DFT results

Task: estimate the DFT-r2SCAN result for CoMnLiSb in F-43m, cubic.
Answer: volume 13.7 Å³ per atom

Task: estimate the r²SCAN+rVV10 result for Bi2AgTe4 in C2/m, monoclinic.
Answer: volume 31.8 Å³ per atom

Q: What does r²SCAN+U+rVV10 give for MgCrC2O6 in P2/c, monoclinic?
A: The volume is 9.6 Å³ per atom.

Q: What does DFT-r2SCAN give for Zn4CO in P1, triclinic?
A: The volume is 13.5 Å³ per atom.

Experimentally, SrCO3 (Pnma) has a volume of 12.76 Å³/atom (diffraction).
Task: estimate the DFT-r2SCAN result for aragonite-type strontium carbonate.
Answer: volume 12.9 Å³ per atom

Q: What does r²SCAN+U give for copper(II) gallate in Pmma, orthorhombic?
A: The volume is 10.3 Å³ per atom.

Q: What does DFT-r2SCAN give for HfGaScO5 in C2/c, monoclinic?
A: The volume is 11.9 Å³ per atom.

Task: estimate the r²SCAN+rVV10 result for SnGd2O4 in Pnma, orthorhombic.
Answer: volume 16.8 Å³ per atom

Task: estimate the HSE06+D3 result for Bi4Te5 in C2/m, monoclinic.
Answer: volume 31.8 Å³ per atom

Experimentally, CuAlO2 (R-3m) has a volume of 10.04 Å³/atom (diffraction).
Task: estimate the DFT-r2SCAN result for copper aluminum dioxide in Pna21, orthorhombic.
Answer: volume 11.0 Å³ per atom

Q: What does DFT-r2SCAN give for AlSi3 in Pmma?
A: The volume is 19.2 Å³ per atom.

Q: What does DFT-r2SCAN give for SiN2 in I-4m2?
A: The volume is 9.5 Å³ per atom.